Simulation summary

Compound & Space group & Functional & Volume [Å³/atom] & measured \\
\hline
Cu2HgSnSe2S2 & C2 & optB86b-vdW & 23.2 & - \\
Sn$_{3}$SrTe$_{4}$ & Pm & r2SCAN+rVV10 & 32.9 & - \\
TiY$_{8}$N$_{6}$ & R$\bar{3}$ & GGA-PBEsol & 17.1 & - \\
pyrochlore Mn$_{2}$Y$_{2}$O$_{7}$ & - & r2SCAN+U & 11.1 & volume = 11.06 Å³/atom (298 K, diffraction) \\
Zr$_{5}$Si$_{2}$As$_{2}$ & Cmce & r²SCAN & 19.1 & - \\
Mn$_{3}$Mo$_{3}$B$_{4}$ & Amm2 & r²SCAN & 10.3 & - \\
Al$_{2}$Ti$_{4}$CO & Pmma & r²SCAN & 13.3 & - \\
ZrCaGe$_{2}$O$_{7}$ & C2 & r²SCAN & 13.4 & - \\
Pd$_{3}$Li$_{2}$B & P4$_{3}$32 & r²SCAN & 12.9 & volume = 12.83 Å³/atom (diffraction) \\
α-GeS & - & r2SCAN+rVV10 & 21.1 & volume = 20.54 Å³/atom (diffraction) \\
Ba$_{3}$BO$_{3}$As & P6$_{3}$/mmc & r2SCAN+rVV10 & 22.7 & volume = 22.50 Å³/atom (diffraction) \\
La$_{2}$N & R$\bar{3}$m & optB86b-vdW & 25.6 & - \\